[PBEsol] CoHf₂Ni₆, thin film exposing the (001) face, thickness: approx. 12 Å, indexing: ordered cell, substitution: Pt for outermost Ni: work function φ = 5.4 eV
[PBEsol+DMFT] Ba₂O₆TaTi (Fm3̄m, #225), neutral point defect V_Ba, 40-atom simulation cell: largest persistent d-electron local moment in the paramagnet = 0.251 μB, largest instantaneous d-shell magnetic moment = 1.235 μB
[PBEsol] AlTaTiW (110) (F4̄3m, #216), 4.5 Å thick layer: work function φ = 4.4 eV
[r2SCAN+D3(BJ)] AgAuF₅ (C2/c, #15), point defect Zn_Ag, 1 in every 4 substituted: calculated max. energy gap near EF = 1.043 eV, calculated electronic gap between occupied and empty levels = 0.709 eV
[PET-OMAD-S (machine-learned potential)] CLa₃Tl (Pm3̄m, #221), neutral point defect V_C, 35-atom supercell, referenced to the pure elements: formation enthalpy = -0.8 eV
[optPBE-vdW] Hg₂S₂Se₃TeZn₄ (Cm, #8) (remark: doubtful: it includes the strain energy of another functional's geometry): ΔH_mix relative to HgZn₂SSe₂ (P3m1) and HgZn₂STe₂ (P3m1) = 0.855 meV per atom
[PBEsol] GaAl6P4As3 (R3m), neutral Ga-on-P antisite (site 4 of 4), 42-atom cell (remark: doubtful: the moment doesn't fit the electron count, so bands are partly filled on this k-mesh): net spin magnetization integrated over the cell = 1.75 μB, largest on-site spin moment = 0.274 μB
[HSE06] AuCu2InSn4 (P-3m1), (11-20) surface, 10.8 Å film: work function φ = 4.3 eV
[mBEEF] Al₃Hf₃Pd₂Rh (P6̄2m, #189): DOS within ~0.2 eV of EF = 0.553 states/eV per atom
[HSEsol] Cl₅CsPb₂ (100) (Immm, #71), 8.7 Å thick layer: calculated bandgap = 4.2 eV; vs expt.: Cl5CsPb2 (I4/mcm): optical gap 4.27 eV (from a direct Tauc plot, at an unstated temperature, by optical absorption, on a thin single-crystal plate)
[PET-MAD-S 1.6 (machine-learned potential)] Mg2Sn5 (P4/mbm): average volume per atom = 25 Å³/atom
[HSE06] Cs₃F₃O₃Te (R3, #146), point defect N_O, 1 in every 9 substituted: substitutional energy = 5.0 eV
[PBEsol] Co₄CuTi (F4̄3m, #216), neutral point defect V_Cu, 24-atom supercell, referenced to the pure elements: formation enthalpy = 2.2 eV
[r2SCAN] Ba3MnN3 (P63/m), Sr substituting for Ba, 1 in 12: a = 8.140 Å, c-axis length = 5.472 Å, average distance from the dopant site to its 4 nearest neighbors = 2.687 Å, relative change in volume per atom = -0.911 %
[r2SCAN] Hg₃Mg₂SSe₄ (Cm, #8): average volume per atom = 27 Å³/atom
[HISS] Lu₂NbO₈Ta (P2, #3): calculated max. energy gap near EF = 5.954 eV, calculated electronic gap between occupied and empty levels = 5.954 eV